Computed values

Nb4Mo8IrRh3 (space group Cm), +1.5% biaxial strain in the (001) plane by r²SCAN -> atomic volume 16.2 Å³ per atom
trigonal Fe2In (space group P-3m1) by PET-OMat-S (machine-learned potential) -> atomic volume 14.8 Å³ per atom
tetragonal LaCu2Ga2 (space group P4/nmm) by PET-OMat-S (machine-learned potential) -> atomic volume 18.6 Å³ per atom
orthorhombic K2PtI3Br (space group Amm2) by PET-OMat-S (machine-learned potential) -> atomic volume 42.4 Å³ per atom
cubic CaHfPb2O6 (space group F-43m) by PBEsol -> atomic volume 14.3 Å³ per atom
orthorhombic ErSeI (space group Pmmn) by rVV10 (remark: not the ground state) -> atomic volume 34.6 Å³ per atom
rhombohedral Co5Pd3 (space group R3m), under 2.5 GPa pressure by EAM (force field) -> atomic volume 12.6 Å³ per atom
cubic Ba2SnTiO6 (space group Fm-3m) by WC -> atomic volume 13.5 Å³ per atom
monoclinic Te3Se4 (space group C2/m), under 4.5 GPa pressure by rev-vdW-DF2 (remark: doubtful: it relaxed to a cell whose proportions differ from the given one's by over 8%) -> atomic volume 25.3 Å³ per atom
rhombohedral ordered Ti0.5Hf0.5N (space group R-3m), under 6 GPa pressure by TM -> atomic volume 10.3 Å³ per atom
BaAl2O4 (space group P6322), -1.2% uniaxial strain along [0001] by PET-MAD-S 1.6 (machine-learned potential) -> atomic volume 14.8 Å³ per atom [experiment: unstrained BaAl2O4 (P6322): volume 14.82 Å³/atom (diffraction)]
triclinic HfZr2S2Te3Se (space group P1), Cm ordering, 44% unlike pairs by rVV10 -> atomic volume 28.2 Å³ per atom
trigonal NbWMoS6 (space group P3m1) by rev-vdW-DF2 -> atomic volume 18.3 Å³ per atom
monoclinic TiSn3SSe7 (space group Pm), -1.6% (001) biaxial strain by r²SCAN+rVV10 -> atomic volume 24.7 Å³ per atom
monoclinic RbAsF4 (space group C2) by r²SCAN -> atomic volume 18.4 Å³ per atom
monoclinic Sc4Co2Sn5 (space group C2/m) by r²SCAN -> atomic volume 20.8 Å³ per atom
monoclinic Si4H8N2S2 (space group C2/c) by rVV10 -> atomic volume 13.8 Å³ per atom
tetragonal Y2MnAl4Ge2 (space group I4/mmm) by SevenNet-0 (machine-learned potential) -> atomic volume 19.1 Å³ per atom
AlSc2CSn (space group P4/mmm) by PET-OMAD-S (machine-learned potential) -> atomic volume 16.6 Å³ per atom
tetragonal AgIn3Sb3 (space group I4mm), under 1.5 GPa pressure by PBEsol -> atomic volume 23.9 Å³ per atom
cubic Ag3AsSe4 (space group P-43m) by r²SCAN -> atomic volume 26.1 Å³ per atom
monoclinic MoAsP (space group P2/c) by PBEsol -> atomic volume 15.5 Å³ per atom
MnFe3Co3Pt (space group Pmm2), +1.6% biaxial strain in the (010) plane by BEEF-vdW -> atomic volume 12.7 Å³ per atom
tetragonal P (space group P42/mnm) by LDA -> atomic volume 16.0 Å³ per atom [experiment: P (Cmce): volume 19.03 Å³/atom (293 K, diffraction)]